Gd3GaO6 in Cmc21 | r2SCAN meta-GGA | volume 13.9 Å³ per atom; vs measured: volume 13.89 Å³/atom (diffraction)
LaMg12 in I4/mmm, No. 139 | r2SCAN meta-GGA | volume 24.1 Å³ per atom
Sr2LuIrO6 in P21/c | r2SCAN meta-GGA | volume 13.4 Å³ per atom
Pd4Ag in R-3m, No. 166 | r2SCAN meta-GGA | volume 15.4 Å³ per atom
SrNiTeO6 in P312, No. 149 | r2SCAN+U+rVV10 | volume 13.0 Å³ per atom
Y2ZnGa3 in P3m1, No. 156 | r2SCAN meta-GGA | volume 20.1 Å³ per atom
TaTe3 in Cmcm, No. 63 | r2SCAN+D4 | volume 27.2 Å³ per atom
Ru36C in P-3m1, No. 164, spin polarization neglected | r2SCAN meta-GGA | volume 13.3 Å³ per atom